Simulation summary

## AlN (aluminum nitride) in P4₂/mnm, no. 136
DFT-r2SCAN results
max. Γ phonon freq. (computed cell): 833.7 cm-1

## GaAl₂P₂Sb in I-4m2, no. 119, -1.2% uniaxial strain parallel to [001]
DFT-PBEsol results
cell volume per atom: 22.9 Å^3/atom

## CsKCd₂AsP in C2/m, no. 12
PET-MAD-S 1.6 (machine-learned potential) results
ΔH_f: -0.51 eV/atom

## RbMgBi in P4/nmm, no. 129, -2.25% biaxial strain parallel to (110), zero out-of-plane strain
DFT-PBEsol results
min. optical phonon freq. at Γ (imag. as negative): 51.52 cm-1

## LaAg₄Ga₂ in I4/mmm, no. 139
DFT-PBEsol results
computed band gap: 0.00 eV

## CaLaCd2Si2 in Imm2
MACE-MPA-0 (machine-learned potential) results
cell volume per atom: 24.1 Å^3/atom

## Li3TaS4 in P-43m
CAM-B3LYP results
computed min. direct gap: 7.380 eV

## Z-phase TaCrN in P4/nmm, -0.75% biaxial strain in the (001) plane
r2SCAN+rVV10 results
computed band gap: 0.00 eV

## Sr₂OI₂ in Ibam, no. 72
WC results
cell volume per atom: 30.7 Å^3/atom
lab value: volume 31.09 Å³/atom (173 K, diffraction)

## TlSiO₃ in P-31m, no. 162
SevenNet-0 (machine-learned potential) results
compression modulus: 70 GPa

## Sb₄BNAs₄ in I-4, no. 82
MACE-MPA-0 (machine-learned potential) results
cell volume per atom: 24.0 Å^3/atom

## V₃Cu in Cmmm, no. 65
DFT (LDA) results
remark: without LO-TO splitting
highest Γ-point phonon frequency: 285 cm-1